With PBEsol, we obtain for BaCsSbBr₆ (No. 149) an average electronic part of the relative permittivity of 3.191, an orientationally averaged refractive index in the long-wavelength limit of 1.786 and a birefringence (ne − no) of -0.116.
With WC, we obtain for Na3As (Pm-3m) a Hill-averaged shear modulus GH of 5.72 GPa, a VRH Young's modulus of 14.88 GPa, a c11 of 36.08 GPa, a c12 of 0.61 GPa and a c44 of 2.02 GPa.
Calculations on TaScP₂ (No. 166) with PET-OMAD-S (machine-learned potential) yield a c44 of 105.5 GPa, a Poisson's ratio from the Hill-averaged bulk and shear moduli of 0.292, a polycrystalline longitudinal sound velocity of 5.662 km s⁻¹, a transverse elastic wave velocity in the polycrystal of 3.070 km s⁻¹ and a θD^el of 399.3 K.
Calculations on Ag₃Pt (No. 221) (uniaxially strained by +3% along [111], zero transverse strain) with PET-OMAD-S (machine-learned potential) yield a lowest zone-center optical phonon frequency (negative if imaginary) of 103.6 cm^-1.
Calculations on Sr4SeSBr4 (C2/m) with HSE06+D3 yield a maximum zone-centre phonon frequency ω_max of the modelled cell of 210.9 cm^-1 and an energy of mixing ΔE_mix (reference states: Sr₂SeBr₂ and Sr₂SBr₂, both in space group R3̄m) of 2.668 meV per atom.
Calculations on Ir₂HfSc₂ (No. 164) (uniaxial strain ∥ [112̄0]: +2.25%) with PET-MAD-S 1.6 (machine-learned potential) (remark: without LO-TO splitting) yield a highest phonon wavenumber at q = 0 (without LO–TO splitting) of 250 cm^-1.
With PBEsol, we obtain for CdZn₅MgS₇ (No. 8) a formation enthalpy of -0.88 eV per atom.
Calculations on Mg₄SSeTe₂ (No. 160) with r2SCAN yield a hole conductivity effective mass (directional harmonic mean) of 0.545 m_e.
With MS2, we obtain for Ru₃ZrB (No. 221) a formation enthalpy of -0.44 eV per atom.
With r²SCANh, we obtain for cubic AlP (under biaxial strain of -1.6% in the (111) plane) a calculated minimum direct energy gap of 4.493 eV. Experimentally, unstrained AlP (F-43m) has a smallest direct gap of 3.62 eV.
Calculations on Ru₂CaSrGe₂ (No. 99) with rev-vdW-DF2 yield a volume of 22.2 Å^3/atom.
Calculations on CuYOSe (No. 129) (under 5 GPa) with r2SCAN yield a unit-cell parameter a of 3.825 Å, a unit cell dimension c of 8.510 Å, a calculated density of 6.599 g/cm³, a mean nearest-neighbor separation of 2.343 Å, a shortest O nearest-neighbour distance of 2.216 Å and a distance from O to its farthest first-shell neighbor of 2.216 Å. In the lab, CuYOSe (P4/nmm) at ambient pressure shows a = 3.881, c = 8.743 Å.
Calculations on PbRh₄Mg₄Si₃ (No. 107) with PBEsol yield a compression modulus of 99 GPa.
Calculations on Ga₂ZnSTe₂Se (No. 1) (under biaxial strain of -1.6% in the (100) plane) with r²SCAN0 yield a calculated minimum direct energy gap of 2.786 eV.
Calculations on NbSe₂ (No. 194) with SCAN+rVV10 yield a volume of 24.1 Å^3/atom. In experiments on it, the volume is 21.44 Å³/atom (diffraction).
With PBEsol, we obtain for CuPtLa₂ (No. 38) (under biaxial strain of -1.2% in the (100) plane) a lowest zone-center optical phonon frequency (negative if imaginary) of 69.76 cm^-1.
Calculations on Ga₂AlP₂Sb (No. 8) (under biaxial strain of -2% in the (100) plane) with PET-OMAD-S (machine-learned potential) yield a volume of 22.0 Å^3/atom.
Calculations on paramontroseite VO₂ with PBEsol (remark: without LO-TO splitting) yield a highest phonon wavenumber at q = 0 (without LO–TO splitting) of 646 cm^-1. As measured, VO2 (low-temperature phase, P21/c) has a highest zone-centre phonon of 710 cm⁻¹ (infrared-active, E perpendicular to a_m, infrared spectroscopy).
With PBEsol, we obtain for Co₄Mn₃Ge (No. 139) a volume of 11.2 Å^3/atom.
Calculations on ordered Zr₀.₂₅Ti₀.₇₅Te₂ (No. 166) (uniaxially strained by -1.5% along [11̄00], zero transverse strain) with HSE06+D3(BJ) yield a mean density of states in a window of roughly ±0.4 eV centred on EF of 0.249 states/eV per atom.
With PBEsol, we obtain for Zn₂InMo (No. 123) a lowest zone-center optical phonon frequency (negative if imaginary) of 24.39 cm^-1.
Calculations on Ga₂Au₂ScSr (No. 164) with HISS yield a calculated electronic band gap of 0.00 eV.
Calculations on SrMgZnGa2 (I-4m2) (+0.75% biaxial strain in the (110) plane) with r²SCAN+SOC yield a volume of 22.1 Å^3/atom.
Calculations on AgTaF6 (R-3m) with PBEsol yield a formation enthalpy of -2.65 eV per atom.
Calculations on Cr4Zn (I4/m) with HSE06 yield a calculated electronic band gap of 0.00 eV.
Calculations on Ga₂Au₂Ir₂TiHf (No. 115) with SG4 yield a formation enthalpy of -0.51 eV per atom.
With mBEEF, we obtain for BaSrLuAsO6 (F-43m) (remark: doubtful) a hole conductivity effective mass (directional harmonic mean) of 1.557 m_e.
With PBEsol, we obtain for thortveitite-type Sc₂Ge₂O₇ (No. 12) a volume of 12.4 Å^3/atom.
Calculations on Cu4Sb (I4/m) with SOGGA yield a formation enthalpy of 0.04 eV per atom.
Calculations on BaZnTiSe4 (P4/nbm) with DD-r²SCANH yield a calculated minimum direct energy gap of 3.529 eV.
Calculations on TiTaSi₂P₂ (No. 99) with PBEsol yield a lowest zone-center optical phonon frequency (negative if imaginary) of 126.4 cm^-1, an ab-plane electron-phonon resistivity at room temperature of 14.87 micro-ohm cm, a c-axis electron-phonon resistivity at room temperature of 84.67 micro-ohm cm, an electron-phonon coupling strength λ of 0.397 and an electron mean free path (EMFP) at room temperature of 12.36 nm.
With PET-OMat-S+D3(BJ) (machine-learned potential), we obtain for Al₂Ga₂BP₅ (No. 160) (under biaxial strain of +1.5% in the (101̄0) plane) a volume of 18.8 Å^3/atom.